Experiment gives CuGaSe2 (I-42d) a volume of 21.76 Å³/atom (293 K, diffraction). With r2SCAN+rVV10, we obtain for chalcopyrite CGSe (I-42d) a volume of 21.6 Å³/atom.

With r2SCAN+rVV10, we obtain for a monoclinic NaSr2AlP3(20-1) slab (C2/m) a surface energy of 0.83 J/m2.

With HSE, we obtain for rhombohedral ZnMoO2 (R-3m) a density of 6.84 g/cm³ and an energy above competing phases of 355 meV/atom.

Calculations on rhombohedral CsErSe2 (R-3m) with HSE (remark: 4f levels left out) yield a calculated band gap of 2.58 eV.